r²SCAN0 run on Pb5Ge3O11 (P3) finished: calculated E_g (direct) = 4.58 eV [expt.: band gap 3.2 eV (single crystal, approximate)]
r²SCAN run on Ni3B (Pnma) finished: atomisation energy per atom = 5.25 eV/atom
r²SCAN+D4 run on C15 CeAl2 finished: Ce spin moment = 0.92 μ_B [expt.: ordered moment 0.8 μB (for Ce, approximate amplitude of sinusoidally modulated moment (spin density wave))]
r²SCAN+rVV10 run on chalcopyrite CuAlS2 finished: C33 = 126 GPa, C44 = 52.4 GPa, C66 = 51.7 GPa
LDA run on α-PbAlO(BO3) finished: E_form = -2.63 eV/atom
HSE06 run on Ba2GdNbO6 (I4/m), using the r²SCAN-relaxed structure (remark: on the structure from r²SCAN, of the electrons alone, at long wavelengths) finished: optical index n = 2.07, optical birefringence = 0.0158
B3LYP run on GdFeO3-type YTiO3 finished: net magnetic moment μ = 0.20 μ_B/atom [expt.: saturation moment per atom 0.168 μB (orthorhombic GdFeO3-type perovskite, single crystal, 5 K, SQUID magnetometry)]
r²SCAN0 run on CsPbI2Br (Pnma) finished: calculated E_g (direct) = 3.25 eV
rVV10 run on VCo3 (P6_3/mmc) finished: cell volume per atom = 11.0 Å^3/atom [expt.: VCo3 (P6/mmm): volume 11.21 Å³/atom (diffraction)]
r²SCAN+D3 run on body-centered orthorhombic BeH2 finished: unit-cell parameter a = 4.031 Å, lattice parameter b = 8.855 Å, length of lattice vector c = 7.572 Å [expt.: a = 4.16, b = 9.082, c = 7.707 Å (diffraction, on the paper's own axes)]
SCAN run on pyrochlore Y2Ti2O7 (Fd-3m) finished: bulk modulus B_0 = 203 GPa [expt.: bulk modulus 204 GPa (high-pressure X-ray diffraction)]
PBE0 run on MgCu2-type ScAl2 finished: E_form = -0.53 eV/atom [expt.: formation enthalpy -141.6 kJ/mol, or -0.4892 eV/atom (reaction calorimetry)]
PBE+D3 run on diamond (C) finished: long-wavelength transverse optical (TO) phonon frequency = 1306 cm^-1, zone-centre longitudinal optic mode frequency = 1306 cm^-1 [expt.: zone-centre TO phonon 1332 cm⁻¹ (diamond, 12C isotope, Raman), zone-centre LO phonon 1332.5 cm⁻¹ (diamond, TO and LO equal, Raman)]
r²SCAN run on claudetite (As2O3) finished: atomisation energy per atom = 4.12 eV/atom [expt.: cohesive energy 4.1007 eV per atom (claudetite, 0 K)]
revPBE+D3 run on BiMnO3 (C2/c) finished: E_form = -1.42 eV/atom
HSE06 run on monoclinic CrCl3 finished: calculated E_g (direct) = 4.07 eV [expt.: optical gap 3.1 eV (monoclinic layered, optical transmission)]
OFR2 run on MnPS3 (C2/m) finished: calculated E_g (direct) = 1.47 eV [expt.: band gap 2.94 eV (layered MPS3 structure, 5 K, optical)]
r²SCAN+D3 run on SnP2S6 (R3) finished: unit-cell parameter a = 6.011 Å, length of lattice vector c = 19.471 Å [expt.: a = 5.999, c = 19.424 Å (layered rhombohedral R3, hexagonal setting)]
r²SCAN+D3 run on CsCl-type LaAg finished: cell volume per atom = 27.1 Å^3/atom [expt.: volume 26.58 Å³/atom (diffraction)]
PBEsol run on C15 ZrZn2 finished: unit-cell parameter a = 7.284 Å [expt.: a = 7.396 Å (cubic, X-ray diffraction)]
PBE+D3 run on CsGdCdSe3 (Cmcm) finished: Gd spin moment = 6.89 μ_B
LDA run on CePt2 (Fd-3m) finished: E_form = -0.96 eV/atom
r²SCAN run on bixbyite Sc2O3, r2SCAN-D4 optimized structure finished: ion-clamped dielectric constant = 4.26 [expt.: electronic permittivity 4 (square of refractive index)]
r²SCAN run on SmAlO3 (Pnma) finished: bulk modulus B_0 = 200 GPa [expt.: bulk modulus 198 GPa (orthorhombic perovskite, Brillouin scattering)]